DFT results

According to EAM (force field), Fe₄Co₃Ni (space group P4/mmm) ([110] axis strained uniaxially by +1%) has a cell volume per atom of 11.4 A^3/atom.
At the vdW-DF2 level, Sn₂Ge₃Si₃ (space group Cm) ([100] axis strained uniaxially by +0.5%) shows an electronic DOS in a window of about ±0.2 eV centered on the Fermi energy of 0.067 states/eV per atom, a strain energy per atom of 0.216 meV/atom and an axial stress under uniaxial loading (tensile positive) of 0.462 GPa.
At the MACE-MPA-0+D3(BJ) (machine-learned potential) level, Mg₂AlTaO₆ (space group P4/mmm) shows a minimum optical phonon frequency ω_min at the Γ point (imaginary modes negative) of -184.7 1/cm.
At the DFT-PBE level, Al₂NP (space group P3m1) (remark: without LO-TO splitting) shows a highest phonon wavenumber at q = 0 (without LO–TO splitting) of 632 1/cm.
According to DFT (LDA), HfTaPd₂Si₄ (space group Pm) ((100) in-plane biaxial strain of +2%) has an electronic DOS in a window of about ±0.2 eV centered on the Fermi energy of 0.308 states/eV per atom.
According to DFT-r2SCAN, tetragonal BaTiO₃ ((100) in-plane biaxial strain of -0.5%) (remark: without LO-TO splitting) has a highest phonon wavenumber at q = 0 (without LO–TO splitting) of 546 1/cm. When unstrained BaTiO3 (P4mm) is measured, the highest zone-centre phonon is 515 cm⁻¹ (single crystal, Raman).
At the DFT-PBE level, ZrTiGe₂Si₂ (space group C2) shows a formation enthalpy of -0.48 eV/atom.
At the PET-OMat-S (machine-learned potential) level, rock-salt SiC (space group Fm3̄m) (uniaxial ε_[111] = +3.6%, ε_⊥ = 0) (remark: without LO-TO splitting) shows a highest phonon wavenumber at q = 0 (without LO–TO splitting) of 351 1/cm. In experiments on unstrained SiC (3C (zinc blende), F-43m), the highest zone-centre phonon is 797.5 cm⁻¹ (292 K, FTIR reflectance).
At the DFT-PBE level, CaVS₃ (space group P4mm) shows a net magnetization of 0.20 μB/atom.
According to MACE-MPA-0 (machine-learned potential), B6NP2As3 (space group P3m1) has a cell volume per atom of 12.1 A^3/atom.
At the DFT-PBE level, Au3Cd (space group Pm-3m) (remark: doubtful) shows an average electron speed at the Fermi level of 11.26 10⁵ m/s.
At the DFT-PBEsol level, antifluorite Na₂Se (ε_biax = +2% in the (110) plane, all other strains zero) shows a computed energy gap of 1.87 eV.